Al4As2NP (space group No. 38), fixed Ga4NPAs2 cell | OFR2 | computed electronic band gap: 0.0 eV
tricopper nitride (space group No. 221), uniaxially strained by +1.5% along [111] | r²SCAN+rVV10 (remark: doubtful: the gap is so narrow that the bands may be crossed or inverted) | computed electronic band gap: 0.1 eV; vs experiment: unstrained Cu3N (Pm-3m): band gap = 1.75 eV
Sr2Ag2Se3 (space group C2/m) | HISS+SOC | computed electronic band gap: 2.1 eV
Ca4SSe7Si2 (space group No. 6), under biaxial strain of +1.6% in the (100) plane | HSE06 | computed electronic band gap: 3.4 eV
Pb5S3Se2 (space group No. 166), uniaxially strained by -4.5% along [0001], zero transverse strain | HSE06 | computed electronic band gap: 0.3 eV
zinc telluride (space group No. 181) | HSE06 | computed electronic band gap: 1.3 eV; vs experiment: ZnTe (F-43m): band gap = 2.26 eV
IrNiTa (space group No. 194) | HSE06 | computed electronic band gap: 0.0 eV
CsYSeTe (space group R3m), on the lattice of CsAcSeTe | PBEsol | computed electronic band gap: 1.7 eV
ZnInGaTe3S (space group P1) | HSE06 | computed electronic band gap: 1.8 eV
InN4Sc2Y (space group No. 47), under biaxial strain of +2.25% in the (010) plane | HSE06 | computed electronic band gap: 1.7 eV
wolframite-type nickel(II) molybdate (space group No. 13), under biaxial strain of -2% in the (010) plane | PBEsol (remark: not the ground state; doubtful: the gap is so narrow that the bands may be crossed or inverted) | computed electronic band gap: 0.0 eV; vs experiment: unstrained NiMoO4 (P2/c): band gap = 1.7 eV (polycrystal, 295 K, optical reflectance edge)
In3AlAs2P2 (space group Cmm2) | HSE06 | computed electronic band gap: 1.4 eV